Simulation summary

F6 In1 Tl1 (#148) / HSE06 / theoretical band gap: 4.60 eV
I4 Pd1 Rb2 (#123) / r2SCAN+rVV10 / net magnetic moment: 0.00 μB per atom
GaIn₃As₃P at a strain of +2% / HSE with spin-orbit coupling, exact exchange interpolated by composition / height of the lowest X or L valley: 0.589 eV
Ca2 Cd1 F6 (#71) / r2SCAN / volume: 13.3 Å³ per atom
Be2 N2 Zn1 (#166) / HSE06 / volume: 8.9 Å³ per atom
threefold vacancy beside Sc in ZrO2 at Δμ(O) = −3.5 eV / HSE06 / depth of the first electron: 1.33 eV / optical depth of the first electron: 2.34 eV / correlation energy U: 0.580 eV / binding energy: 0.820 eV
CsCl-type PdIn / r2SCAN / formation energy: -0.57 eV per atom [expt.: formation enthalpy -0.6364 eV/atom (powder, 320 K, liquid-tin solution calorimetry)]
Cu3 Mg5 Sb5 (#156) / r2SCAN / density: 5.32 g/cm³ / energy above competing phases: 68 meV/atom / cohesive energy: 2.83 eV/atom / states at Fermi level: 0.30 per eV per atom
Al/Si(110) / PBEsol / work of separation: 2.37 J/m² / pinning slope S: 0.10
ErTaOs2 (P4/mmm) / PBEsol / density: 17.69 g/cm³ / states at Fermi level: 0.19 per eV per atom
CrBe3 (Pm-3m), (100) surface, no spin / PBE / surface energy: 3.16 J/m²
Ga2 Ge5 Pt3 (#139) / r2SCAN / net magnetic moment: 0.00 μB per atom